Hf₅Cr (P4/mmm, tetragonal) by r²SCAN+rVV10 -> net moment 0.42 μB/atom
LuScCu4O8 (I-4) by HISS -> net moment 0.14 μB/atom
HfVI₆ (C2/m, monoclinic), under biaxial strain of +0.75% in the (0001) plane by DFT (LDA) -> net moment 0.00 μB/atom
CaRuO₄ (I4₁/a, tetragonal), under biaxial strain of -0.5% in the (001) plane by r²SCAN0 -> net moment 0.00 μB/atom
Heusler Co₂MnGa, ε = +1.6% along [110], all other strain components zero by DFT-PBEsol -> net moment 1.02 μB/atom; vs expt.: unstrained Co2MnGa (L21 full Heusler (Cu2MnAl type), Fm-3m): saturation moment per atom 1.012 μB (magnetometry)
MgPt₂Ni (Cmmm, orthorhombic), +6.75% shear deformation between [010] and [100] by DFT-HSE06 -> net moment 0.40 μB/atom
Ca2MnNi2 (C2/m) by DFT-HSE06 -> net moment 0.00 μB/atom
Nb₂Co (Fmmm, orthorhombic) by DFT-PBEsol -> net moment 0.06 μB/atom